First-principles data

When ZnIn₂SnP₄ [I4̄2m] is calculated with DFT (PBEsol), the CBM effective mass is 0.06 m_e.

We ran SCAN on 4H-Ge [P63/mmc] (+2.4% biaxial strain in the (11-20) plane) and found that its elastic strain energy is 12.42 meV atom⁻¹ and its average of the two in-plane principal stresses (tension taken as positive) is 3.638 GPa.

When thortveitite (scandium disilicate) is calculated with rigid-ion Morse (force field), the average volume per atom is 11.7 A^3/atom. Experimentally, it has a volume of 11.47 Å³/atom (diffraction).

We ran HSE06 hybrid DFT on CdZn3S3Te [P3m1] (-1.5% uniaxial strain along [1-100]) (remark: without LO-TO splitting) and found that its maximum zone-center phonon frequency (no LO-TO splitting) is 334 cm⁻¹.

When Zr4Ru [I4/m] is calculated with DFT-LDA, the mean density of states in a window of roughly ±0.2 eV centred on EF is 1.148 states/eV per atom.

When In3Al2P2Sb3 [R3m] is calculated with PET-MAD-S 1.6 (machine-learned potential) (remark: without LO-TO splitting), the maximum zone-center phonon frequency (no LO-TO splitting) is 426 cm⁻¹.

We ran SevenNet-l3i5 (machine-learned potential) on BaSrRuCdO₆ [Cm] and found that its average volume per atom is 14.4 A^3/atom.

We ran AM05 on RbLi₂F₃ [Immm] (remark: doubtful: it relaxed to a cell whose proportions differ from the given one's by over 8%; without LO-TO splitting) and found that its maximum zone-center phonon frequency (no LO-TO splitting) is 474 cm⁻¹.

When RbCdIrCl₆ [P312] is calculated with MACE-MPA-0+D3(BJ) (machine-learned potential), the E_form is -1.22 eV/atom.

When Li2Be2PSb [P4mm] (on the lattice of Li2Be2PAs) is calculated with r2SCAN meta-GGA, the computed minimum direct energy gap is 1.268 eV.

We ran rSCAN on InAl₂NP₂ [P3m1] (P = 8 GPa) and found that its average volume per atom is 17.3 A^3/atom.

We ran HSE06 hybrid DFT on LaSn₂ [I4₁/amd] and found that its average volume per atom is 30.7 A^3/atom.